Task: estimate the PBEsol result for InAlB₂N₄ (#25).
Answer: lowest zone-center optical phonon frequency (negative if imaginary) 155.2 cm-1, average κL at 300 K 24.35 W m-1 K-1 and average κL at 300 K (isotopically pure) 24.50 W m-1 K-1

Task: estimate the BEEF-vdW result for Na₂AgAsTe₄ (#82) (remark: without LO-TO splitting).
Answer: highest phonon wavenumber at q = 0 (without LO–TO splitting) 206 cm-1

Q: What does r2SCAN give for MnGa₂S₂Se₂ (#1)?
A: The orientationally averaged effective hole mass (harmonic average) is 0.495 m_e and the max. atomic spin moment ms is 4.364 Bohr magnetons.

Task: estimate the HSE06 result for NiMgGa (#38).
Answer: computed VBM–CBM gap 0.00 eV

Task: estimate the PBEsol result for SrSn₂Se₃ (#71).
Answer: highest Gamma-point phonon wavenumber of the calculated cell 174.7 cm-1

Q: What does r2SCAN give for Ni3Zn3Si (R-3m) (on the lattice of Ni3Zn3Ga)?
A: The max. atomic spin moment ms is 0.000 Bohr magnetons.

Q: What does HISS give for LuSeO₃F (#11)?
A: The computed VBM–CBM gap is 6.21 eV.

Q: What does HSE06 give for Mn₅Fe (#189)?
A: The bulk modulus K is 343 GPa.

Q: What does r2SCAN give for Pb₄CdSTe₄ (#166) (under 4 GPa pressure) (remark: without LO-TO splitting)?
A: The highest phonon wavenumber at q = 0 (without LO–TO splitting) is 206 cm-1.

Q: What does TM give for V6SnGe (Pm-3)?
A: The volume per atom is 14.2 Å³ per atom.

Task: estimate the PBEsol result for GaB4As2P2Sb (P1).
Answer: orientationally averaged effective hole mass (harmonic average) 0.255 m_e, isotropic shear modulus μ (Hill approximation) 101.9 GPa, VRH-averaged elastic modulus E 240.1 GPa, highest Gamma-point phonon wavenumber of the calculated cell 721.5 cm-1, ΔH_mix relative to GaB₄P₄Sb (I4̄) and GaB₄As₄Sb (I4̄) 2.372 meV per atom and Hill-averaged Poisson ratio 0.178

Q: What does r2SCAN give for ScZrRuPt (#216) (under biaxial strain of -1% in the (001) plane)?
A: The DOS within ~0.2 eV of EF is 0.670 states/eV per atom, the mean Fermi speed is 4.624 10⁵ m/s, the total energy per atom referenced to zero strain is -1.674 meV per atom and the average in-plane stress (tensile positive) is 0.843 GPa.

Q: What does r2SCAN+D3(BJ) give for 2H-SnS₂ (under biaxial strain of +1.6% in the (101̄0) plane) (remark: without LO-TO splitting)?
A: The highest phonon wavenumber at q = 0 (without LO–TO splitting) is 342 cm-1.
Experiment gives unstrained SnS2 (P-3m1) a highest zone-centre phonon of 339 cm⁻¹ (single crystal, room-temperature far-infrared reflectivity).

Task: estimate the PBEsol result for RuNiSi₂ (#99).
Answer: electron-phonon resistivity at 300 K 55.3 μΩ·cm

Q: What does HSE06 give for Ba2ZnIn3 (Cm)?
A: The computed VBM–CBM gap is 0.00 eV.

Q: What does PET-OMat-S (machine-learned potential) give for RbGaCl₃ (#12)?
A: The volume per atom is 35.3 Å³ per atom.

Q: What does LDA give for HfMoWO₈ (#156)?
A: The formation energy from the elements is -2.74 eV atom⁻¹.

Task: estimate the r2SCAN result for CsSbBr₆ (#148).
Answer: lowest zone-center optical phonon frequency (negative if imaginary) 32.88 cm-1

Task: estimate the PET-OMat-S (machine-learned potential) result for TaRu₅Al₄ (#123).
Answer: isotropic shear modulus μ (Hill approximation) 104.9 GPa, VRH-averaged elastic modulus E 268.5 GPa, C11 332.8 GPa, C12 145.4 GPa, C13 133.5 GPa and C33 336.5 GPa

Task: estimate the PBEsol result for SrAg₂GaAl (#44) (at the lattice parameters of SrAg₂GaSn).
Answer: λe-ph 0.844 and electronic mean free path ℓ at 300 K 4.581 nm

Q: What does B3PW91 give for AgCu₂PS₄ (#31)?
A: The computed VBM–CBM gap is 2.77 eV.

Q: What does PBEsol give for TiS₂ (#61)?
A: The volume per atom is 16.6 Å³ per atom.
When TiS2 (C2/m) is measured, the volume is 39.12 Å³/atom (diffraction).

Q: What does PBEsol give for Mg₂PdH₄ (#139)?
A: The formation energy from the elements is -0.26 eV atom⁻¹.

Task: estimate the PBEsol result for Gd3GaO6 (R3).
Answer: net magnetization 2.10 μB/atom